When CaNb2O6 (Pbcn) is measured, the volume is 12.41 Å³/atom (diffraction). Calculations on calcium metaniobate in C2/m, No. 12 with DFT (LDA) yield a volume per atom of 13.2 Å³/atom.
With DFT-r2SCAN, we obtain for NbMoTi2O8 in C222 (-4.5% biaxial strain in the (001) plane) a volume per atom of 11.8 Å³/atom.
Calculations on Rb4SiO4 in P-1 (-2% uniaxial strain along [100]) with DFT-r2SCAN yield a volume per atom of 19.9 Å³/atom.
With DFT-PBEsol, we obtain for Ir₂SrSi₂ in I4/mmm, No. 139 (uniaxial strain ∥ [100]: +1.5%) a volume per atom of 17.6 Å³/atom.